Q: What does AM05 give for CuAg₆Bi₂ (#189) (cell parameters taken from CuAg₆Sb₂) (remark: doubtful: the k-mesh, or the interpolation on it, may be too coarse)?
A: The density of states within about 0.2 eV of the Fermi level is 0.304 states/eV per atom.

Task: estimate the r2SCAN meta-GGA result for Hf₂TaW₆ (#12) (cell parameters taken from Ti₂TaW₆).
Answer: mean distance to the nearest neighbour 2.718 Å and mean distance from the Hf site to its 14 nearest neighbours 2.940 Å

Task: estimate the SevenNet-0 (machine-learned potential) result for Au₂SiTe₃ (#8).
Answer: lowest optical phonon at the zone centre (negative if imaginary) 13.82 cm⁻¹

Q: What does DFT (PBEsol) give for Zn3STe2 (Imm2) (remark: doubtful)?
A: The static dielectric constant is 11.

Q: What does CHGNet 0.3.0+D3(BJ) (machine-learned potential) give for C₁₈H₈B₂N₄O₄ (#2)?
A: The volume is 11 Å³ per atom.
In experiments on C18H8B2N4O4 (P-1), the volume is 11.64 Å³/atom (173 K, diffraction).

Task: estimate the TASK result for Na₂AlGaS₄ (#5) (remark: doubtful).
Answer: hole mass (harmonic mean over directions) 1.181 m_e

Task: estimate the r2SCAN meta-GGA result for Hg₂Sn₂STe₃ (#47).
Answer: density of states within about 0.2 eV of the Fermi level 0.348 states/eV per atom

Task: estimate the rev-vdW-DF2 result for V₂S₅ (#59).
Answer: median energy of the optical transitions 2.084 eV